Simulation summary

Au8Ge (I4/mmm) by r2SCAN => mean atomic volume 18 Å³/atom
CrFCl2 (Immm), (001) in-plane biaxial strain of +2% by vdW-DF-C09 => mean atomic volume 18 Å³/atom
scandium gallium tungsten oxide (ScGaWO6) (P-31c) by PET-OMat-S+D3(BJ) (machine-learned potential) => mean atomic volume 11 Å³/atom
Mn2CoAuSb2 (P-4m2) by r2SCAN => mean atomic volume 19 Å³/atom
cobalt tin arsenide (Co5SnAs2) (Immm) by r2SCAN+rVV10 => mean atomic volume 13 Å³/atom
Ag-Al-Cd compound Ag9Al5Cd (R3) by PET-OMAD-S (machine-learned potential) => mean atomic volume 18 Å³/atom
PbGeSeO6 (P312), -1.5% [0001] uniaxial strain by r2SCAN => mean atomic volume 13 Å³/atom
Sc-Ni compound ScNi2 (Fd-3m), pressure: 5 GPa by LDA => mean atomic volume 12 Å³/atom; vs experimental value: ScNi2 (Fd-3m) at ambient pressure: volume 13.84 Å³/atom (diffraction)
C4H20B4Cl2N2O6 (P-1), +2.4% uniaxial strain along [010] by HSE06+D3 => mean atomic volume 10 Å³/atom
nickel selenide (Ni2Se) (Cmcm), -2% [001] uniaxial strain by r2SCAN+rVV10 => mean atomic volume 15 Å³/atom
SmYCo (Immm) by MACE-MPA-0 (machine-learned potential) => mean atomic volume 25 Å³/atom
L10 MnPt by SevenNet-0 (machine-learned potential) (remark: doubtful: it relaxed to a cell whose proportions differ from the given one's by over 8%) => mean atomic volume 15 Å³/atom; vs experimental value: volume 14.66 Å³/atom (diffraction)
W6TaHfS12Se4 (Imm2), pressure: 1 GPa by rVV10 => mean atomic volume 19 Å³/atom
lanthanum nickel antimonide (LaNi2Sb2) (I4/mmm) by r2SCAN => mean atomic volume 21 Å³/atom
Zn2CdHg2Se2Te3 (P1), Cm order with 46% unlike pairs by Stillinger-Weber (force field) => mean atomic volume 29 Å³/atom
ZnHg5S3Se3 (P3m1) by r2SCAN => mean atomic volume 27 Å³/atom
yttrium ruthenium gallium carbide (YRu2GaC) (Cmcm) by PBEsol => mean atomic volume 15 Å³/atom
Cs2LiLuI6 (Fm-3m) by HSE06 => mean atomic volume 43 Å³/atom
Hf-Fe-Pt compound Hf4Fe3Pt (P4/mmm) by LDA => mean atomic volume 15 Å³/atom
beta-V2Mn2O7 by r2SCAN => mean atomic volume 12 Å³/atom; vs experimental value: volume 12.85 Å³/atom (diffraction)
V2Pt6B (Fm-3m) by PBEsol => mean atomic volume 14 Å³/atom
Zn3SSeTe (Imm2), +3% [010] uniaxial strain by PBEsol => mean atomic volume 23 Å³/atom
Al3InSb2As2 (R3m) by r2SCAN => mean atomic volume 27 Å³/atom
MnFeSn (Pnma), -1.2% biaxial strain in the (001) plane by MACE-MPA-0 (machine-learned potential) => mean atomic volume 15 Å³/atom